r2SCAN meta-GGA predicts that Ga5AlP3Sb3 in #156 (using the Ga5AlP3As3 cell parameters) has a N(E) within ~0.4 eV of E_F of 0.055 states/eV per atom. vdW-DF-C09 gives La6P2Se3S in #5 a N(E) within ~0.4 eV of E_F of 0.471 states/eV per atom. HSE06 hybrid DFT predicts that Mg2CdIr9 in #44 has a N(E) within ~0.4 eV of E_F of 0.397 states/eV per atom and an enthalpy of mixing ΔH_mix from the Imm2 end members MgIr3 and CdIr3 of -6.737 meV per atom. HSE06 hybrid DFT predicts that Zr2WMo3N6 in #149 has a N(E) within ~0.4 eV of E_F of 0.242 states/eV per atom. HSE06 hybrid DFT predicts that ZrPd4Pt4 in #8 has a N(E) within ~0.4 eV of E_F of 0.652 states/eV per atom and an enthalpy of mixing ΔH_mix from the I4/mmm end members ZrPt8 and ZrPd8 of -10.83 meV per atom. DFT (PBEsol) predicts that Ir2AsPO8 in #44 has a N(E) within ~0.4 eV of E_F of 0.370 states/eV per atom, a spin polarisation near the Fermi level of -9.93 % and a largest single-site spin moment (m_max) of 0.206 Bohr magnetons. rev-vdW-DF2 gives Ta5Pt in Cmmm a N(E) within ~0.4 eV of E_F of 0.827 states/eV per atom. DFT (PBEsol) gives Ta10CoRh in I4/mmm a N(E) within ~0.4 eV of E_F of 0.904 states/eV per atom, a Hill-averaged shear modulus G_H of 56.75 GPa, a Young's modulus E in the Hill approximation of 156.8 GPa, a maximum phonon frequency at Γ (simulation cell) of 189.9 1/cm, an enthalpy of mixing ΔH_mix from the P4/mmm end members Ta5Rh and Ta5Co of 5.432 meV per atom and a Voigt-Reuss-Hill Poisson ratio ν_VRH of 0.381. r2SCAN meta-GGA predicts that Ba2SrCu3O6 in #12 (+0.8% isotropic strain within the (100) plane) (remark: doubtful: the average over energy may be far from the value at the Fermi level itself, and can even change the other way) has a N(E) within ~0.4 eV of E_F of 0.203 states/eV per atom. HSE06 hybrid DFT gives FeRu3Pt4 in #139 (remark: not the ground state) a N(E) within ~0.4 eV of E_F of 0.598 states/eV per atom, a spin polarisation near the Fermi level of 18.14 % and a largest single-site spin moment (m_max) of 3.711 Bohr magnetons. rev-vdW-DF2 gives LaCuPt2Zn2 in #66 a N(E) within ~0.4 eV of E_F of 0.428 states/eV per atom. DFT (PBEsol) gives LaIrGa3 in Fmm2 a N(E) within ~0.4 eV of E_F of 0.560 states/eV per atom. WC predicts that Co2Sn3Pb in #42 has a N(E) within ~0.4 eV of E_F of 0.663 states/eV per atom. r2SCAN meta-GGA predicts that Mg4Hg3O7 in #139 has a N(E) within ~0.4 eV of E_F of 0.075 states/eV per atom. r2SCAN meta-GGA gives TaWGeSi3 in #99 a N(E) within ~0.4 eV of E_F of 0.219 states/eV per atom. r2SCAN meta-GGA gives Ag2Cu3 in C2/m a N(E) within ~0.4 eV of E_F of 0.277 states/eV per atom and a maximum phonon frequency at Γ (simulation cell) of 240.8 1/cm. HSE06 hybrid DFT gives Sr3Ca3CoCu2Al3 in Cm (at 0.5 GPa) a N(E) within ~0.4 eV of E_F of 0.711 states/eV per atom. HSEsol gives PtMn in P4/mmm (+2.25% biaxial strain in the (110) plane) a N(E) within ~0.4 eV of E_F of 0.261 states/eV per atom, a maximum phonon frequency at Γ (simulation cell) of 232.1 1/cm, a largest single-site spin moment (m_max) of 4.372 Bohr magnetons, a ΔE vs. the undeformed cell of 11.11 meV per atom and a mean in-plane normal stress in the tension-positive convention of 5.221 GPa. When unstrained PtMn (tetragonal, P4/mmm) is measured, the ordered moment is 4.3 μB (for Mn, 290 K). HISS gives SrMgAl4 in #65 a N(E) within ~0.4 eV of E_F of 0.385 states/eV per atom. DFT (PBEsol) predicts that Zr3NiO in #63 has a N(E) within ~0.4 eV of E_F of 0.685 states/eV per atom. HSE06 hybrid DFT predicts that tetragonal Fe2B in I4/mcm has a N(E) within ~0.4 eV of E_F of 0.310 states/eV per atom, a spin polarisation near the Fermi level of -21.07 % and a largest single-site spin moment (m_max) of 2.940 Bohr magnetons. Experiment gives it an ordered moment of 1.9 μB (tetragonal CuAl2-type, for Fe). SOGGA11 predicts that GaAl7N4As4 in #160 has a N(E) within ~0.4 eV of E_F of 0.121 states/eV per atom. r2SCAN meta-GGA gives Ba2Mg2Al in C2/m a N(E) within ~0.4 eV of E_F of 0.707 states/eV per atom and a maximum phonon frequency at Γ (simulation cell) of 259.1 1/cm. rMS-RPBEl gives Ba2Ni3 in P-3m1 a N(E) within ~0.4 eV of E_F of 0.981 states/eV per atom. DFT (PBEsol) gives W5Mo in #65 a N(E) within ~0.4 eV of E_F of 0.516 states/eV per atom. r2SCAN meta-GGA predicts that Pb5Se7 in #12 (using the Sn5Se7 cell parameters) has a N(E) within ~0.4 eV of E_F of 0.409 states/eV per atom. DFT (PBEsol) gives TaNb5S6 in #162 (+3% biaxial strain parallel to (0001), zero out-of-plane strain) a N(E) within ~0.4 eV of E_F of 0.639 states/eV per atom, a ΔE vs. the undeformed cell of 33.46 meV per atom and a mean in-plane normal stress in the tension-positive convention of 11.08 GPa. DFT-LDA gives HfNb3S6Te2 in #156 a N(E) within ~0.4 eV of E_F of 0.637 states/eV per atom. HSE06 hybrid DFT gives Pt2Ni2CuRu3 in #69 a N(E) within ~0.4 eV of E_F of 0.820 states/eV per atom, a maximum phonon frequency at Γ (simulation cell) of 272.4 1/cm and an enthalpy of mixing ΔH_mix from the P4/mmm end members PtNiCu2 and PtNiRu2 of 50.80 meV per atom. DFT-LDA predicts that TiVRhPt in Pmmm has a N(E) within ~0.4 eV of E_F of 1.119 states/eV per atom and a maximum phonon frequency at Γ (simulation cell) of 300.2 1/cm. LAK predicts that Hf2TiZr6Ag3 in #65 has a N(E) within ~0.4 eV of E_F of 0.807 states/eV per atom. vdW-DF3-opt2 gives NiP2 in #14 a N(E) within ~0.4 eV of E_F of 0.227 states/eV per atom.